Calculated properties

* orthorhombic Co<sub>5</sub>Nb<sub>2</sub>W (space group Imm2, no. 44): hybrid DFT (HSE06) density of states within about 0.2 eV of the Fermi energy 0.643 states/eV per atom
* hexagonal molybdenum monophosphide, ε<sub>biax</sub> = +2% in the (11-20) plane, all other strains zero: r²SCAN+D3(BJ) density of states within about 0.2 eV of the Fermi energy 0.383 states/eV per atom, Fermi-surface average of v<sub>F</sub> 6.249 10⁵ m/s, E<sub>strain</sub> 20.64 meV atom⁻¹, average in-plane stress (σ<sub>xx</sub> + σ<sub>yy</sub>)/2 (tensile > 0) 11.13 GPa
* CdNiO2 (space group Pmmm), on the lattice of MgNiO2: DFT (r2SCAN) net magnetization 0.00 μ_B/atom
* Nb3W4Mo (space group P4/mmm): DFT-PBEsol elastic stiffness constant C<sub>33</sub> 451.5 GPa, elastic stiffness constant C<sub>44</sub> 94.10 GPa, Hill-averaged Poisson ratio 0.315, v<sub>L</sub> (polycrystal) 5.403 km/s, S-wave velocity of the polycrystalline material 2.807 km/s, θ<sub>D</sub> from elastic constants 369.3 K
* orthorhombic Ir<sub>2</sub>MgNiZn<sub>2</sub>Zr<sub>3</sub> (space group Amm2, no. 38): SevenNet-0 (machine-learned potential) (remark: doubtful: it relaxed to a cell whose proportions differ from the given one's by over 8%) V/N 17.4 Å3/atom
* orthorhombic InNV<sub>3</sub> (space group Cmcm, no. 63): MACE-MPA-0 (machine-learned potential) frequency of the lowest Γ-point optical mode (negative values denote imaginary frequencies) 72.00 1/cm
* epsilon-NbN (space group P63/mmc), at 6 GPa: DFT (r2SCAN) density of states within about 0.2 eV of the Fermi energy 0.531 states/eV per atom
* CaOF (space group C2/m): HSEsol+SOC (remark: doubtful) harmonic mean of the directional hole effective masses 6.795 mₑ
* Ca2Al3Ga5 (space group Amm2): optPBE-vdW ΔE<sub>f</sub> -0.33 eV atom⁻¹
* cubic LaAlO3 (space group Pm-3m), -2% biaxial strain in the (001) plane: DFT (r2SCAN) E<sub>strain</sub> 11.97 meV atom⁻¹, average in-plane stress (σ<sub>xx</sub> + σ<sub>yy</sub>)/2 (tensile > 0) -8.898 GPa
* monoclinic C<sub>4</sub>H<sub>8</sub>N<sub>2</sub>O<sub>4</sub> (space group C2/m, no. 12), P = 8 GPa: rVV10 V/N 7.5 Å3/atom; vs experiment: C4H8N2O4 (C2/m) at ambient pressure: volume = 9.35 Å³/atom (diffraction)
* rhombohedral C<sub>3</sub>Ti<sub>2</sub>V<sub>2</sub> (space group R3m, no. 160): DFT-PBEsol V/N 10.4 Å3/atom
* tetragonal Al<sub>4</sub>MnPd<sub>5</sub> (space group P4/mmm, no. 123): hybrid DFT (HSE06) (remark: not the ground state) ΔE<sub>f</sub> -0.99 eV atom⁻¹
* InS (space group Pnnm): DFT (r2SCAN) average electron effective mass 0.37 mₑ; vs experiment: electron mass = 0.4 m_e (orthorhombic)
* rhombohedral Eu<sub>3</sub>SnTe<sub>5</sub>Zn (space group R3m, no. 160), biaxially strained by +3% in the (0001) plane: DFT (r2SCAN) (remark: doubtful: the average over energy may be far from the value at the Fermi level itself, and can even change the other way) density of states within about 0.2 eV of the Fermi energy 1.009 states/eV per atom, spin polarisation of the electronic states near the Fermi level 93.09 %
* tetragonal BaGa<sub>2</sub>MgZn (space group I-4m2, no. 119): vdW-DF-cx density of states within about 0.4 eV of the Fermi energy 0.471 states/eV per atom
* orthorhombic Ca<sub>3</sub>Cu<sub>2</sub>O<sub>5</sub> (space group Immm, no. 71): DFT (r2SCAN) a-axis length 3.221 Å, b-axis length 3.809 Å, cell length c 19.85 Å, density 4.463 g/cm3, mean nearest-neighbour distance 2.057 Å
* triclinic C<sub>10</sub>H<sub>7</sub>I<sub>2</sub>NO<sub>3</sub>S (space group P-1, no. 2): DFT (LDA) calculated E<sub>gap</sub> 2.32 eV
* tetragonal AgBaHfNaS<sub>4</sub> (space group P-42c, no. 112): DFT-PBEsol V/N 24.8 Å3/atom
* cubic Bi<sub>2</sub>CdSn (space group Fm-3m, no. 225), P = 3 GPa: DFT (r2SCAN) V/N 27.2 Å3/atom
* monoclinic PbS<sub>4</sub>Sn<sub>2</sub>Zn (space group P2/m, no. 10), keeping the PbSn<sub>2</sub>ZnSe<sub>4</sub> lattice: DFT (r2SCAN) mean nearest-neighbour distance 2.729 Å, ⟨d<sub>NN</sub>⟩ (S site, 6-fold coordination) 2.968 Å
* trigonal Se<sub>6</sub>SnTaTi (space group P3m1, no. 156): r²SCAN+rVV10 bulk modulus 38 GPa
* cubic dipotassium disulfide (KS) (space group Fm-3m, no. 225): DFT (LDA) (remark: doubtful: it includes the strain energy of another functional's geometry) ΔE<sub>f</sub> -0.35 eV atom⁻¹; vs experiment: K2S2 (P-62m): formation enthalpy = -432.2 kJ/mol (298 K)
* Y2Fe3Al (space group R-3m): DFT-PBEsol V/N 16.1 Å3/atom
* tetragonal Ge<sub>3</sub>Se<sub>5</sub>Sn<sub>3</sub>Te (space group P4mm, no. 99): PET-OMat-S (machine-learned potential) frequency of the lowest Γ-point optical mode (negative values denote imaginary frequencies) -103.2 1/cm
* hexagonal CuSeTeTi<sub>6</sub> (space group P-6, no. 174): DFT (r2SCAN) ΔE<sub>f</sub> -0.52 eV atom⁻¹
* tetragonal Ga<sub>5</sub>N<sub>4</sub>P (space group I-4m2, no. 119), biaxially strained by +0.5% in the (001) plane: DFT-PBEsol density of states within about 0.2 eV of the Fermi energy 0.048 states/eV per atom, E<sub>strain</sub> 0.335 meV atom⁻¹, average in-plane stress (σ<sub>xx</sub> + σ<sub>yy</sub>)/2 (tensile > 0) 0.999 GPa
* tetragonal GeMoO<sub>4</sub> (space group I4<sub>1</sub>md, no. 109): DFT (r2SCAN) density of states within about 0.4 eV of the Fermi energy 0.150 states/eV per atom, spin polarisation of the electronic states near the Fermi level 95.11 %, maximum spin magnetic moment on a single atom 1.770 Bohr magnetons
* trigonal BaFeO<sub>8</sub>S<sub>2</sub> (space group P-3m1, no. 164), [0001] axis strained uniaxially by -0.75%: hybrid DFT (HSE06) a-axis length 5.228 Å, cell length c 7.387 Å, density 3.659 g/cm3, mean nearest-neighbour distance 1.639 Å, shortest Ba–X distance (X in the first shell) 2.854 Å, longest Ba–neighbour distance in the first coordination sphere 3.046 Å
* TeSe (space group P1), +1% uniaxial strain along [100]: MN15-L calculated E<sub>gap</sub> 1.05 eV; vs experiment: unstrained Se0.5Te0.5 (alloy, P3121): optical gap = 0.75 eV (approximate, nominal composition, optical absorption)
* orthorhombic Fe<sub>5</sub>Hg (space group Cmmm, no. 65): DFT (LDA) net magnetization 1.96 μ_B/atom
* orthorhombic Ag<sub>2</sub>CoGeSe<sub>4</sub> (space group Pmn2<sub>1</sub>, no. 31), +−+− spin arrangement: DFT-PBEsol mean nearest-neighbour distance 2.393 Å